DFT results

| formula | space group | system | measured | method | atomic volume [Å³/atom] |
|---|---|---|---|---|---|
| Sr2HfTiO6 | P4/mmm | -0.8% biaxial strain in the (001) plane | - | GGA-PBEsol | 12.6 |
| SnSi7 | P-43m | - | - | GGA-PBEsol | 21.6 |
| 3C-silicon carbide | - | +1% biaxial strain in the (111) plane | unstrained SiC (F-43m): volume 10.35 Å³/atom (diffraction) | Tersoff (force field) | 10.3 |
| SrCaTi2O6 | I-42m | - | - | rigid-ion Morse (force field) | 11.7 |
| CuO | P42/mmc | -0.75% uniaxial strain along [001] | unstrained CuO (C2/c): volume 10.13 Å³/atom (diffraction) | PET-OMAD-S (machine-learned potential) | 10.7 |
| SnGe2O6 | C222 | - | - | MACE-MPA-0 (machine-learned potential) | 18.7 |
| Cd2TiGeO6 | R3 | -2% biaxial strain in the (0001) plane | - | SevenNet-0 (machine-learned potential) | 11.8 |
| Si5P6O25 | R-3 | +2.4% biaxial strain in the (0001) plane | - | PET-OMat-S (machine-learned potential) | 12.8 |
| InAgS | Pmmm | at 15 GPa | - | PBE+D4 | 19.9 |
| orthorhombic perovskite potassium niobate | - | -1% biaxial strain in the (100) plane | unstrained KNbO3 (Amm2): volume 12.94 Å³/atom (diffraction) | PET-OMat-S (machine-learned potential) | 13.5 |
| HfNiGe2Si2 | C2 | - | - | GGA-PBE | 16.0 |
| HfTiGeSi3 | C2 | +2.4% biaxial strain in the (001) plane | - | GGA-PBE | 16.3 |